## CrFeRh4Ga2 intermetallic (space group P4/mmm), Ir_Rh defect, substitution level 1/16
r2SCAN meta-GGA results
cell length a: 4.261 Å
unit cell dimension c: 5.958 Å
mean distance between the dopant and its 8 nearest neighbours: 2.606 Å
change in cell volume per atom: 0.115 %

## MnNi3Se4 (manganese nickel selenide) (space group P-43m), S_Se defect, substitution level 1/16
r2SCAN meta-GGA results
cell length a: 5.310 Å
mean distance between the dopant and its 4 nearest neighbours: 2.162 Å
change in cell volume per atom: -0.716 %

## HfAu2Zn intermetallic, film, in (110) orientation,, with a thickness of about 9 Å
GGA-PBEsol results
cell length a: 4.594 Å
unit-cell edge length b: 6.498 Å
average nearest-neighbor distance: 2.761 Å
thickness between the outermost atoms: 7.244 Å

## HoMn2Si2 (holmium manganese silicide) (space group I4/mmm), Ge_Si defect, 25% Ge doping
GGA-PBEsol results
cell length a: 3.861 Å
unit cell dimension c: 10.24 Å
mean distance between the dopant and its 5 nearest neighbours: 2.405 Å
change in cell volume per atom: 1.742 %

## TiAl3-type Pd3In (space group I4/mmm), Bi substituting for Pd (site 2 of 2), 1 in 24
r2SCAN meta-GGA results
cell length a: 4.081 Å
unit cell dimension c: 7.874 Å
mean distance between the dopant and its 12 nearest neighbours: 2.926 Å
change in cell volume per atom: 2.588 %

## rock-salt HfC (space group Fm-3m), F substituting for C, 12.5% F
r2SCAN meta-GGA results
cell length a: 4.651 Å
mean distance between the dopant and its 6 nearest neighbours: 2.424 Å
change in cell volume per atom: 0.683 %

## AgCu2MnSe4 (silver copper manganese selenide) (space group I-42m)
GGA-PBEsol results
cell length a: 5.608 Å
unit cell dimension c: 10.72 Å

## Hf4GaGeC2 (space group P-6m2), F_C defect, substitution level 1/8
r2SCAN meta-GGA results
cell length a: 3.285 Å
unit cell dimension c: 13.71 Å
mean distance between the dopant and its 6 nearest neighbours: 2.399 Å
change in cell volume per atom: 0.058 %

## clausthalite (lead selenide), Zr_Pb defect, substitution level 1/16
r2SCAN meta-GGA results
cell length a: 6.160 Å
mean distance between the dopant and its 6 nearest neighbours: 2.764 Å
change in cell volume per atom: -1.085 %

## Sr3MgAg8 (space group Cm)
r2SCAN meta-GGA results
cell length a: 9.990 Å
unit-cell edge length b: 5.767 Å
unit cell dimension c: 10.08 Å

## B19 TiPd
r2SCAN meta-GGA results
cell length a: 4.560 Å
unit-cell edge length b: 2.779 Å
unit cell dimension c: 4.873 Å
observed: a = 4.55 Å (powder, X-ray diffraction, on the paper's own axes)

## FeIr2 (space group P21/m)
GGA-PBEsol results
cell length a: 3.696 Å
unit-cell edge length b: 3.776 Å
unit cell dimension c: 5.927 Å